ordered Sc0.8In0.2N (Immm)
functional: PET-MAD-S 1.6 (machine-learned potential)
cell volume per atom: 11.6 Å3/atom

Al3B3N5As (Cm)
functional: GGA-PBEsol
hole conductivity effective mass (directional harmonic mean): 0.565 m0

scandium bismuth iron oxide ScBiFe2O6 (R3)
functional: GGA-PBEsol
a: 5.277 Å
length of lattice vector c: 13.60 Å
mass density: 7.014 g/cm³
average nearest-neighbour interatomic distance: 1.983 Å

W (wolfram) (Fm-3m)
functional: WC
density of electronic states g(E) within roughly 0.2 eV on either side of the Fermi level: 1.262 states/eV per atom
mean carrier speed at the Fermi energy: 4.831 10⁵ m/s

Ti5Mo2C3N4 (Imm2), +1.5% biaxial strain in the (100) plane
functional: PET-OMAD-S (machine-learned potential)
cell volume per atom: 9.8 Å3/atom

4H-zinc monosulfide, (0001) biaxial strain, ε = +1.5%
functional: r²SCAN
cell volume per atom: 20.0 Å3/atom
experiment: unstrained ZnS (4-layer polytype, P63mc): volume 19.81 Å³/atom (diffraction)

LaScO3 (I4/mcm)
functional: GGA-PBE
lowest optical phonon frequency at Γ (imaginary shown as negative): -160.8 cm⁻¹

copper manganese aluminum oxide Cu2MnAlO5 (P6_3/mmc)
functional: PBE+U
enthalpy of formation: -1.80 eV atom⁻¹

InAlSb2 (F-43m)
functional: GGA-PBEsol
electron band mass: 0.04 m0

AuPtAl4 (Cccm)
functional: PET-OMat-S (machine-learned potential)
cell volume per atom: 17.1 Å3/atom

ordered Si0.125Ge0.875 (Amm2), under +1.2% shear between [100] and [010]
functional: GGA-PBE
average nearest-neighbour interatomic distance: 2.459 Å
minimum first-shell coordination distance d_min of Ge: 2.440 Å
longest Ge–neighbour distance in the first coordination sphere: 2.498 Å

Rh-Al compound Rh2Al5 (P6_3/mmc)
functional: PET-MAD-S 1.6 (machine-learned potential)
cell volume per atom: 15.1 Å3/atom